Experimentally, Cl3CsSn (P21/c) has an optical gap of 3.33 eV (at room temperature, by UV-visible absorption spectroscopy, on a powder).
Task: estimate the HSE06 result for monoclinic Cl3CsSn.
Answer: calculated Eg (direct) 3.276 eV

Task: estimate the HSE06 result for the (100) facet of CdHg2SSe2 (space group Cmc2_1) (d_slab = 19.2 Å).
Answer: calculated Eg (direct) 1.187 eV